Simulation summary

According to DFT-PBEsol, a rhombohedral silver zirconium chloride Ag2ZrCl6(10-11) slab (R-3) (10.9 Å thin film) has a surface energy of 0.07 J/m².
At the DFT-r2SCAN level, the neutral Si self-interstitial in tugtupite (Na4BeAlSi4O12Cl) (pure-element reservoirs, 46-atom supercell) shows a formation energy of 4.21 eV.
At the DFT (LDA) level, a tetragonal U2SbN2(1 0 1) slab (I4/mmm) (3.6 Å thin film) shows a surface energy of 1.55 J/m².
According to DFT-PBEsol, a hexagonal yttrium gold copper silicide Y2AuCuSi2(11-20) slab (P-6m2) (4.2 Å thin film) has an ionization potential of 4.09 eV.
According to optB88-vdW, a monoclinic lanthanum chromium oxide La2CrO6(0 0 1) slab (C2/c) (4.0 Å thin film) has an ionization potential of 5.57 eV.
According to SevenNet-l3i5+D3(BJ) (machine-learned potential), trigonal ZrP2O6F2 (P-3m1) has a volume of 14.3 Å³ per atom.
At the PET-OMat-S (machine-learned potential) level, a neutral Mo-on-Te antisite defect in hexagonal ordered W0.75Mo0.25S1.5Te0.5 (P-6m2) (pure-element reservoirs, 36-atom supercell) (remark: doubtful: it includes the strain energy of another functional's geometry) shows a formation energy of 2.49 eV.
According to HSE03, a (1 0 1) slab of tetragonal ScZr4In5 intermetallic (P4/mmm) (9.3 Å thin film) has a work function of 3.66 eV.
At the mTASK level, a dittmarite-type KH2MnPO5(1 0 0) slab (5.7 Å thin film) (remark: not the ground state) shows an ionization potential of 4.30 eV.
At the DFT-HSE06 level, a neutral Sc monovacancy in tetragonal ScSbO4 (I41md) (calculated in a cell of 24 atoms) (remark: doubtful) shows a computed widest gap near the Fermi level of 1.303 eV.
According to DFT-HSE06, a MgZn2-type KAg2(10-10) slab (9.9 Å thin film) (remark: doubtful: it includes the strain energy of another functional's geometry) has a surface energy of 0.24 J/m².
At the DFT-HSE06 level, a tetragonal titanium ruthenium silicide Ti4Ru5Si(1 0 1) slab (P4/mmm) (11.9 Å thin film) shows a work function of 3.53 eV.
At the DFT-PBEsol level, CuAgCd4Ga2Se8 (Pm) shows an energy of mixing from AgCd2GaSe4 and CuCd2GaSe4 in the Pmn21 structure of 2.662 meV/atom.
According to BEEF-vdW, orthorhombic PdSn4 intermetallic (Ccce) has a computed band gap of 0.00 eV.
According to r2SCAN+SOC, a tetragonal lanthanum ruthenium iridium boride LaRuIrB2(1 0 0) slab (I-4m2) (3.9 Å thin film) has a surface energy of 2.05 J/m².
At the DFT-HSE06 level, ScPtAg (P4/nmm) shows a computed band gap of 0.00 eV.
At the HSE06+D3(BJ) level, a sheet of AsP (C2/m) (1 layer) shows a computed smallest direct gap of 2.580 eV. Measurements on bulk AsP (alloy, Cmce) find a band gap of 0.23 eV (FTIR absorption).
According to DFT-HSE06, a Bi substitutional on Se (next to 1 Mo and 2 V) in orthorhombic molybdenum vanadium selenide MoVSe4 (Pmma) (1 out of 16) (remark: doubtful: it includes the strain energy of another functional's geometry) has a substitution energy of 1.58 eV.
At the DFT-HSE06 level, a (0 0 1) slab of orthorhombic Nb3WMo8 intermetallic (Immm) (14.2 Å thin film) shows a density of states within about 0.2 eV of the Fermi level of 0.522 states/eV per atom.
At the GW (G0W0 from HSE06) level, monoclinic Tl2CuAsO4 (P21) shows a computed widest gap near the Fermi level of 3.468 eV and a computed gap between filled and empty levels of 3.468 eV.
At the optB88-vdW level, the (010) surface of CdZn4Se2Te3 (Cm) (8.5 Å film) shows an ionization potential of 5.56 eV.
According to DFT-PBEsol, the (11-20) surface of CsLuTe2 (P63/mmc) (11.0 Å film) has an electron affinity of 2.72 eV.
At the DFT-PBEsol level, a neutral Ba monovacancy in double perovskite Ba2LuBiO6 (calculated in a cell of 30 atoms) shows a computed gap between filled and empty levels of 0.000 eV.
According to r2SCAN+D3(BJ), a tetragonal rubidium palladium hydride Rb2PdH4(1 0 0) slab (P42/mnm) (14.5 Å thin film) has an ionization potential of 4.55 eV.